formula; space group; system; method; remark; result; observed
Al4 Cu1 Ir2 Pt1; Pm, No. 6; neutral Cu vacancy, 32 atoms per supercell; DFT (PBE); -; density of states N(E) averaged over approximately EF ± 0.4 eV 0.458 states/eV per atom; -
C3 Nb2 Ta1(010) surface; Immm, No. 71; thickness t = 9.0 Å; DFT (PBE); -; specific surface energy 1.5 J/m2; -
In1 N4 Sc2 Y1; C2/m, No. 12; -; PET-MAD-S 1.6+D3(BJ) (machine-learned potential); without LO-TO splitting; highest phonon wavenumber at q = 0 (without LO–TO splitting) 606 cm⁻¹; -
β-GaAlO₃(100) surface; -; thickness t = 11.8 Å; DFT (PBEsol); -; CBM depth below vacuum 3.9 eV; -
CdO; Fm-3m; neutral Cd vacancy, 32-atom cell; DFT (PBE); doubtful: the average over energy may be far from the value at the Fermi level itself, and can even change the other way; density of states N(E) averaged over approximately EF ± 0.4 eV 0.337 states/eV per atom; -
Ba2 Co1 Mn1 O5; P4/mmm, No. 123; -; DFT (PBE); -; highest spin moment of any atom 3.452 Bohr magnetons; -
S2 Se1 Te1 Zn4; Cm, No. 8; -; DFT (PBE); -; direction-averaged hole mass mh (harmonic mean) 0.270 m₀; -
marcasite lithium superoxide; -; -; DFT (PBE); -; density of states N(E) averaged over approximately EF ± 0.4 eV 0.545 states/eV per atom; -
face-centered cubic palladium(110) surface; -; thickness t = 9.7 Å; DFT (PBE); -; work function φ 4.9 eV; work function 5.07 eV ((110) face, from a review of measurements)
Mo1 O6 Re1; P4mm, No. 99; neutral O vacancy (next to 1 Mo and 1 Re), 32 atoms per supercell; DFT (PBE); -; density of states N(E) averaged over approximately EF ± 0.4 eV 0.220 states/eV per atom; -
Hf4 N6 Nb1 Zr1; P3m1, No. 156; -; DFT (r2SCAN); -; density of states N(E) averaged over approximately EF ± 0.4 eV 0.306 states/eV per atom; -
MoWCr2Si8; P-1; -; DFT (PBE); doubtful: it includes the strain energy of another functional's geometry; alloy formation enthalpy from the C2/m parent compounds WCrSi₄ and MoCrSi₄ -0.275 meV per atom; -
Ge1 Si1; R3m, No. 160; (0001) biaxial strain ε = +0.5% (a {111} plane of the underlying cubic structure); HSE06@PBE; -; "theoretical largest Eg near the Fermi energy 0.987 eV; theoretical occupied-unoccupied gap 0.987 eV"; Si0.5Ge0.5 (alloy, amorphous): optical gap 1.43 eV (film, hydrogenated a-Si,Ge:H, about 50 at.% Ge, magnetron sputtered, Tauc plot)
Al2 Ga3 In1 N6; Cm, No. 8; neutral native N interstitial, 24 atoms per supercell; DFT (LDA); -; "total spin magnetic moment of the cell 1 Bohr magnetons; highest spin moment of any atom 0.618 Bohr magnetons"; -
PdNiGe2; Pmc21; (010) surface, 6.0 Å film; PET-OMat-S (machine-learned potential); -; specific surface energy 1.3 J/m2; -
Bi1 Li2 Nb1 O6(112̄0) surface; R3̄, No. 148; thickness t = 7.9 Å; PBE0@PBE; -; CBM depth below vacuum 5.7 eV; -
1T-hafnium disulfide; -; sheet, 4 ML; r²SCAN+rVV10; -; theoretical energy band gap 1.5 eV; bulk HfS2 (P-3m1): band gap 1.96 eV (indirect)
C1 Ge1 Sn2; P4̄m2, No. 115; -; DFT (PBE); -; V/N 22 Å³ per atom; -
Cd1 S2 Zn1; P4̄m2, No. 115; neutral Cd on the S site, 32-atom supercell, referenced to the pure elements; DFT (r2SCAN); -; E_form 4.4 eV; -
As1 Ga2 N1; P3m1, No. 156; -; DFT (PBEsol); -; density of states N(E) averaged over approximately EF ± 0.4 eV 0.120 states/eV per atom; -
O14 Sn1 Ti3 Y4; R3̄m, No. 166; -; TPSS; -; V/N 12 Å³ per atom; -
sphalerite zinc selenide(110) surface; -; thickness t = 12.2 Å; hybrid DFT (HSE06); -; theoretical energy band gap 2.7 eV; bulk ZnSe (F-43m): band gap 2.58 eV (298 K, direct)
GeSi5N8; Pm; Sb substituting for Si (site 5 of 5), 20% Sb; optB88-vdW; doubtful: the moment doesn't fit the electron count, so bands are partly filled on this k-mesh; "total spin magnetic moment of the cell 0.891 Bohr magnetons; highest spin moment of any atom 0.280 Bohr magnetons"; -
antifluorite Mg2Ge; Fm-3m; (311) surface, 17.3 Å film; DFT (r2SCAN); doubtful: the gap is so narrow that the bands may be crossed or inverted; theoretical energy band gap 0.1 eV; bulk Mg2Ge (Fm-3m): band gap 0.55 eV (polycrystal, thermal gap, extrapolated to 0 K)
CuPt-ordered InAlP2; R3m; neutral Li interstitial, 28-atom cell, from the pure elements; PBE+D3(BJ); doubtful: it includes the strain energy of another functional's geometry; E_form 0.1 eV; -
Au1 O1 Rb1(110) surface; I4/mmm, No. 139; thickness t = 14.0 Å; DFT (LDA); -; CBM depth below vacuum 1.9 eV; -
D019 Ti₃In(0001) surface; -; thickness t = 4.7 Å; PET-OMAD-S (machine-learned potential); -; specific surface energy 1.6 J/m2; -
α-lead fluoride; Pnma, No. 62; -; DFT (PBEsol); -; "lattice constant a 6.394 Å; cell parameter along the b axis 3.857 Å; c 7.651 Å"; a = 6.44, b = 3.899, c = 7.651 Å (diffraction, on the paper's own axes)
InGa2Sb3; Imm2; (100) surface, 4.4 Å film; hybrid DFT (HSE06); -; CBM depth below vacuum 3.5 eV; -
S3 Se5 Sn2 Zr2; P1, No. 1; neutral Sn vacancy (next to 1 S and 5 Se), 24-atom supercell, referenced to the pure elements; optB86b-vdW; doubtful: it includes the strain energy of another functional's geometry; E_form 3.6 eV; -
ferroelectric LiNbO3; R3c; (11-20) surface, 10.4 Å film; DFT (LDA); doubtful: it includes the strain energy of another functional's geometry; specific surface energy 1.4 J/m2; -
Cd1 Hg5 S3 Se3; Pm, No. 6; -; SevenNet-0+D3(BJ) (machine-learned potential); -; formation energy per atom -0.3 eV atom⁻¹; -